First-principles data

Task: estimate the HSEsol result for a B1 LiCl(0 0 1) slab (7.6 Å thick film).
Answer: calculated band gap 7.0 eV
When bulk LiCl (Fm-3m) is measured, the band gap is 9.4 eV.